Computed values

At the r²SCAN level, MnWO₄ (manganese tungstate) (space group P2/c, #13) shows a mean atomic volume of 11.4 A^3/atom. When it is measured, the volume is 11.53 Å³/atom (diffraction).

At the r²SCAN level, η-Hf₃N₂ (space group R-3m, #166) shows a calculated density of 13.50 g/cm^3, a decomposition energy ΔE_d (compound minus competing phases) of -28 meV atom⁻¹, an atomization energy per atom of 7.34 eV/atom and a DOS at the Fermi level of 0.25 per eV per atom.

At the r2SCAN+U level, 2H-cuprous chromite shows a theoretical E_g^dir of 2.61 eV. Experiment gives CuCrO2 (R-3m) a smallest direct gap of 3.24 eV (powder, 295 K, diffuse reflectance).

At the r²SCAN level, TiCa₂O₄(101) surface (space group I4/mmm, #139) (remark: perhaps lowered by a distortion) shows a specific surface energy of 0.97 J/m².

According to r²SCAN, GaV₈ (space group R-3, #148) has a mean atomic volume of 13.6 A^3/atom.

At the r²SCAN level, pyrochlore La2Hf2O7 (space group Fd-3m) shows a ΔH_f of -3.85 eV/atom.

At the r²SCAN level, Al₁₇Fe₇Ti₆ (space group Fm-3m, #225) shows a net magnetization of 0.06 Bohr magnetons per atom.

According to r²SCAN, fcc iridium (space group Fm-3m, #225) has a net magnetization of 0.00 Bohr magnetons per atom.

At the rev-vdW-DF2 level, BiSnLa (space group Cmcm, #63) shows a theoretical energy gap of 0.00 eV.

At the r2SCANh level, Ag6VF12 (space group P-1) shows a net magnetization of 0.00 Bohr magnetons per atom.

According to r²SCAN, NiFeSi (space group Pnma, #62) has a bulk elastic modulus of 183 GPa.

According to r²SCAN, the (10-1) surface of MnNiSi2 (space group P21) has an electron work function of 5.00 eV.